Calculated properties

[MACE-MPA-0 (machine-learned potential)] orthorhombic LaZn2GaAl (space group Imm2): E_form = -0.49 eV atom⁻¹
[PET-OMat-S (machine-learned potential)] trigonal Hg6S2Se3Te (space group P3m1): lowest optical phonon frequency at Γ (imaginary shown as negative) = 16.68 cm^-1
[LDA] tetragonal Zr2CuSn (space group P4/mmm): atomic volume = 18.5 A^3/atom
[HSEsol+SOC] hexagonal MgCuGa (space group P-62m): atomic volume = 15.9 A^3/atom
[r2SCAN] tetragonal Pb2TiNbO6 (space group P4/mmm), (001) biaxial strain, ε∥ = +2%, ε⊥ = 0: D(E) averaged from about 0.2 eV below to about 0.2 eV above EF = 0.261 states/eV per atom, strain energy per atom = 13.73 meV per atom, mean in-plane normal stress in the tension-positive convention = 8.094 GPa
[PET-OMAD-S (machine-learned potential)] hexagonal diamond silicon (space group P63/mmc), -2% isotropic strain within the (11-20) plane: strain energy per atom = 8.711 meV per atom, mean in-plane normal stress in the tension-positive convention = -3.572 GPa
[PBEsol] monoclinic IrAl3 (space group P2/c), using the AgAl3 cell parameters: D(E) averaged from about 0.2 eV below to about 0.2 eV above EF = 0.426 states/eV per atom
[r2SCAN] tetragonal AlPO4 (aluminium phosphate) (space group I-4): ρ_calc = 2.186 g/cm3, average nearest-neighbour interatomic distance = 1.559 Å, lattice parameter a = 5.008 Å, unit-cell parameter c = 7.386 Å, ⟨d⟩ from the O site to its 2 NNs = 1.630 Å; vs expt.: a = 4.85, c = 6.6 Å (diffraction); AlPO4 (rhombohedral): density = 2.56 g/cm³ (298 K)